Calculations on Sb$_{2}$STe$_{2}$ (R3m, no. 160) with PBE+D3(BJ) yield a calculated smallest valence-to-conduction band gap at the same k-point of 0.445 eV. With DFT (LDA), we obtain for the manganese zinc telluride MnZnTe$_{2}$ (R3m, no. 160) (remark: not the ground state; doubtful: the moment doesn't fit the electron count, so bands are partly filled on this k-mesh) a maximum atom-resolved spin moment of 4.567 μ_B. With PBE0@PBE, we obtain for the (10$\bar{1}$0) surface plane of wurtzite zinc(II) oxide (P6$_{3}$mc, no. 186) (8.5 Å thick layer) an EA of 4.40 eV. As measured, it has an electron affinity of 4.6 eV ((10-10) face). Calculations on neutral molybdenum on the tellurium site (Mo$_{\mathrm{Te}}$) in α-molybdenum(IV) telluride (biaxially strained by +2% in the (0001) plane, cell of 24 atoms) with rev-vdW-DF2 (remark: doubtful) yield a net spin magnetization integrated over the cell of 0.198 μ_B and a maximum atom-resolved spin moment of 0.076 μ_B. Calculations on the tantalum niobium germanide Ta$_{2}$NbGe$_{6}$ (C222, no. 21) with DFT-r2SCAN yield a cell volume per atom of 16.1 Å3/atom. With DFT-PBEsol, we obtain for a sheet of Ga3Se2S (remark: doubtful: it includes the strain energy of another functional's geometry) an enthalpy of mixing from the two-dimensional end members GaSe and GaS of the same structure type of 1.602 meV per atom. Calculations on the (110) surface plane of lead tin telluride PbSnTe$_{2}$ (P4/mmm, no. 123) (12.7 Å thick layer) with DFT-r2SCAN yield an E$_{surf}$ of 0.17 J m-2. With DFT-PBEsol, we obtain for europium(II) telluride (EuTe) (Fm$\bar{3}$m, no. 225) a length of lattice vector a of 6.373 Å, a mass per unit volume of 7.174 g/cm³, an avg. NN distance r$_{NN}$ of 3.186 Å and a minimum interatomic distance of 3.186 Å. When EuTe (Fm-3m) is measured, a = 6.594 Å and the density is 6.461 g/cm³.